Sn3Ge4C in P3m1, -1.5% biaxial strain in the (10-10) plane
functional: GFN1-xTB (tight binding)
volume per atom: 23.1 Å3/atom

rhombohedral S₃SeZr₂ in R3m
functional: PBE+D3(BJ)
volume per atom: 22.3 Å3/atom

zinc blende gallium monophosphide
functional: DFT-PBE
volume per atom: 21.0 Å3/atom
observed: volume 20.24 Å³/atom (diffraction)

rhombohedral BiGe₂S₅Sb in R3m
functional: DFT (LDA)
volume per atom: 21.8 Å3/atom

monoclinic O₅Pb₂W in C2/m
functional: DFT-PBEsol
volume per atom: 17.4 Å3/atom

trigonal AlBN₂ in P-3m1, at 3 gigapascals
functional: PET-OMAD-S+D3(BJ) (machine-learned potential)
volume per atom: 11.1 Å3/atom

orthorhombic BST 50/50 in Amm2
functional: SevenNet-l3i5 (machine-learned potential)
volume per atom: 12.9 Å3/atom

orthorhombic Ag₃BiGaNi₃ in Pmm2, at 5 gigapascals
functional: PET-OMat-S (machine-learned potential)
volume per atom: 15.8 Å3/atom

α-tin(II) oxide in P4/nmm
functional: r²SCAN+rVV10
volume per atom: 17.0 Å3/atom
observed: volume 17.46 Å³/atom (diffraction)

orthorhombic BN₄ScY₂ in Pmm2
functional: PET-OMat-S (machine-learned potential)
volume per atom: 14.0 Å3/atom

monoclinic Ni₂PtRuSi₄ in Pm
functional: SevenNet-l3i5 (machine-learned potential)
volume per atom: 13.4 Å3/atom

rock salt titanium(IV) carbide
functional: MACE-MPA-0 (machine-learned potential)
volume per atom: 10.2 Å3/atom
observed: volume 10.13 Å³/atom (diffraction)

orthorhombic NiSi₂Zr in Pmn2₁, ε_biax = +0.75% in the (100) plane
functional: DFT-PBEsol
volume per atom: 14.2 Å3/atom

TaMoSi2 in R-3m
functional: DFT-PBEsol
volume per atom: 16.0 Å3/atom

monoclinic Hg₂P₃ in C2/m
functional: DFT-PBEsol
volume per atom: 22.7 Å3/atom

21R-carborundum
functional: DFT-PBEsol
volume per atom: 10.3 Å3/atom
observed: SiC (P3m1): volume 10.34 Å³/atom (diffraction)